First-principles data

Ca4SnS5 in #139 was studied in HSE06, where its volume equals 23.5 Å³ per atom.

Within rev-vdW-DF2, Ge3Te4 in #166 is found to have a volume of 27.6 Å³ per atom.

Within r²SCAN, VB in Pnma is found to have a volume of 9.0 Å³ per atom. In the lab, VB (Cmcm) shows a volume of 9.16 Å³/atom (295 K, diffraction).

La3Ti4O12 in #38 was studied in r2SCAN+rVV10, where its volume equals 12.3 Å³ per atom.

Within r2SCANh, LiNb7O12 in #14 is found to have a volume of 12.6 Å³ per atom.

Within r2SCAN+rVV10, lanthanum copper oxytelluride in #129 is found to have a volume of 20.1 Å³ per atom.

ScFe4Si2 in #58 (without spin polarization) was studied in r²SCAN, where its volume equals 12.2 Å³ per atom.

Within r2SCAN+rVV10, Mg2HgTe3 in Cc is found to have a volume of 33.8 Å³ per atom.